DFT results

Formula; Space group; System; Method; Remark; Result; experiment
AuCuIn2; P-3m1; -; r²SCAN; -; V/N 20.4 Å^3/atom; -
bcc tantalum metal; -; -; GGA-PBEsol; -; bulk modulus K 208 GPa; bulk modulus = 194 GPa (bcc, ultrasonic)
cubic potassium tantalum oxide (KTaO3); Pm-3m; at 20 GPa; GW (G0W0@PBE); -; calculated direct band gap 4.214 eV; KTaO3 (Pm-3m) at ambient pressure: smallest direct gap = 4.35 eV (single crystal, spectroscopic ellipsometry)
Heusler ZrPd2Al; Fm-3m; -; GGA-PBEsol; without LO-TO splitting; maximum zone-center phonon frequency (no LO-TO splitting) 244 cm^-1; -
tetragonal titanium diantimonide (TiSb2); I4/mcm; (001) biaxial strain, ε = +0.5%; PET-OMat-S (machine-learned potential); -; "strain energy per atom 0.551 meV/atom; average in-plane stress (tensile positive) 0.761 GPa"; -
hexagonal Au1 Ge1 Sc1; P6_3mc; (0001)-plane biaxial strain: -4.5%, cell clamped out of plane; PET-OMat-S (machine-learned potential); -; "strain energy per atom 78.91 meV/atom; average in-plane stress (tensile positive) -16.56 GPa"; -
rock-salt LaS; Fm-3m; -; MACE-MPA-0 (machine-learned potential); -; "polycrystalline longitudinal sound velocity 4.890 km/s; polycrystalline shear wave velocity 2.652 km/s; Θ_D (elastic) 299.8 K"; Debye temperature = 276 K (NaCl type, calorimetric, from specific heat at helium temperatures)
alpha-titanium; -; at 12 GPa; r²SCAN; without LO-TO splitting; maximum zone-center phonon frequency (no LO-TO splitting) 226 cm^-1; -